{"formula": "Ga2AlAs3 (gallium aluminum arsenide)", "sg": "Imm2", "case": "(100) surface, 8.0 Å film", "xc": "r²SCAN+D3(BJ)-ATM", "calculated VBM–CBM gap [eV]": 1.35}
{"formula": "titanium(IV) oxide", "sg": "P6222", "xc": "DFT (PBE)", "calculated VBM–CBM gap [eV]": 3.33, "observed": "TiO2 (phase not stated): band gap = 3.0 eV (298 K)"}
{"formula": "Al2GaP2As", "sg": "P3m1", "case": "(11-20) surface, 5.9 Å film", "xc": "DFT (LDA)", "calculated VBM–CBM gap [eV]": 0.34}
{"formula": "MgZnO2 (magnesium zinc oxide)", "sg": "C2/m", "case": "(010) surface, 4.6 Å film", "xc": "HSE06@PBE", "remark": "doubtful: the step to a band edge, which was taken from another method's bands, may not hold here", "calculated VBM–CBM gap [eV]": 1.79, "observed": "Mg0.5Zn0.5O (alloy): band gap = 4.5 eV (film)"}
{"formula": "In3P2Sb", "sg": "I-4m2", "xc": "hybrid DFT (HSE06)", "calculated VBM–CBM gap [eV]": 0.59}
{"formula": "Ni2CuSn intermetallic", "sg": "Ama2", "case": "(100) surface, 8.6 Å film", "xc": "RPBE", "calculated VBM–CBM gap [eV]": 0.00}
{"formula": "zincblende gallium monoarsenide", "xc": "PBE+D3(BJ)", "remark": "doubtful: the gap is so narrow that the bands may be crossed or inverted", "calculated VBM–CBM gap [eV]": 0.08, "observed": "band gap = 1.42 eV (300 K, bulk)"}
{"formula": "BaHfS3", "sg": "Pnma", "xc": "DFT (PBEsol)", "calculated VBM–CBM gap [eV]": 1.10}
{"formula": "In4PSb3", "sg": "Pmm2", "xc": "SCAN", "calculated VBM–CBM gap [eV]": 0.00}
{"formula": "Ga2AlN3 (gallium aluminum nitride)", "sg": "Pm", "xc": "DFT (PBEsol)", "calculated VBM–CBM gap [eV]": 2.34, "observed": "Ga2AlN3 (alloy, P63mc): band gap = 4.09 eV (film, photoluminescence peak)"}
{"formula": "TaW intermetallic", "sg": "Cmmm", "case": "(010) surface, 13.8 Å film", "xc": "AM05", "calculated VBM–CBM gap [eV]": 0.00}
{"formula": "hafnium titanate", "sg": "P-421m", "case": "(100) surface, 4.7 Å film", "xc": "DFT (PBE)", "calculated VBM–CBM gap [eV]": 3.67, "observed": "HfTiO4 (orthorhombic, Pbcn): optical gap = 3.42 eV (film, as deposited, indirect allowed transition, XPS Hf:Ti 0.48:0.52, optical absorption)"}
{"formula": "tetragonal tin monophosphide", "xc": "RPBE", "calculated VBM–CBM gap [eV]": 0.00}
{"formula": "Cs3NbAl2C3", "sg": "P-62m", "xc": "optB88-vdW", "remark": "doubtful: so small a gap may close between the k-points", "calculated VBM–CBM gap [eV]": 0.02}
{"formula": "CuPt-ordered GaAlAs2", "case": "(11-20) surface, 6.0 Å film", "xc": "hybrid DFT (HSE06)", "calculated VBM–CBM gap [eV]": 0.80}
{"formula": "Mg2Br3Cl", "sg": "Cm", "xc": "HSE06@PBE", "calculated VBM–CBM gap [eV]": 5.78}